At the r²SCAN level, orthorhombic PbBF₅ in No. 31 shows a hole eff. mass (directional harmonic avg.) of 2.479 m_0 and a median energy of optical transitions of 9.919 eV. At the GGA-PBEsol level, tetragonal TaVSi in No. 129 shows a ΔHf of -0.6 eV/atom. According to PET-OMAD-S (machine-learned potential), tetragonal WSe₃ (tungsten triselenide) in No. 127 (remark: without LO-TO splitting) has a highest Γ-point phonon frequency of 346 cm^-1. According to SevenNet-l3i5 (machine-learned potential), orthorhombic Rh₃Pt₄ in No. 71 (under 2 GPa) has a V/N of 15 A^3/atom. At the GGA-PBEsol level, cubic ZrIrCo₄ in No. 216 shows a V/N of 12 A^3/atom. Measurements on unstrained Bi2O3 (P-421c) find a volume of 16.88 Å³/atom (diffraction). At the r²SCAN level, trigonal Bi₂O₃ (bismuth oxide) in No. 159 (-3.6% equibiaxial strain in (0001)) shows a V/N of 15 A^3/atom. According to HSE, monoclinic PbN₃Cl in No. 11 has a V/N of 17 A^3/atom. At the r2SCAN-L level, orthorhombic Na₂HfF₆ (sodium hexafluorohafnate) in No. 71 shows a hole eff. mass (directional harmonic avg.) of 3.776 m_0. At the SevenNet-0 (machine-learned potential) level, monoclinic Ag₃AuIn₅Sn₃ in No. 8 (remark: without LO-TO splitting) shows a highest Γ-point phonon frequency of 132 cm^-1. At the LDA level, cubic MgLi₃ in No. 221 (using the MgGa₃ cell parameters) shows a computed band gap Eg of 0.0 eV. In the lab, FePt3 (Pm-3m) shows a formation enthalpy of -82.6 kJ/mol (give or take 0.024). According to MACE-MPA-0 (machine-learned potential), tetragonal FePt₃ in No. 139 has a ΔHf of -0.2 eV/atom. According to HSE, CrMnF6 in R-3 (on the lattice of CrNiF6) has a net magnetization of 0.1 μB/atom. Experiment gives unstrained PtGe (phase not stated) a band gap of 0 eV (a metal, no gap). According to optB88-vdW, hexagonal PtGe (platinum monogermanide) in No. 194 (using the ZrGe cell parameters) has a computed band gap Eg of 0.0 eV. According to GGA-PBEsol, Cd3PtAu2 in P4/mmm has a lowest zone-center optical phonon frequency (negative if imaginary) of 47.26 cm^-1. As measured, Pt (Fm-3m) has a volume of 15.08 Å³/atom (diffraction). According to BLYP, Pt in Fm-3m has a V/N of 17 A^3/atom. According to PET-OMAD-S+D3(BJ) (machine-learned potential), trigonal ordered In₀.₁₂₅Ga₀.₈₇₅Se₀.₈₇₅S₀.₁₂₅ in No. 156 has a V/N of 23 A^3/atom.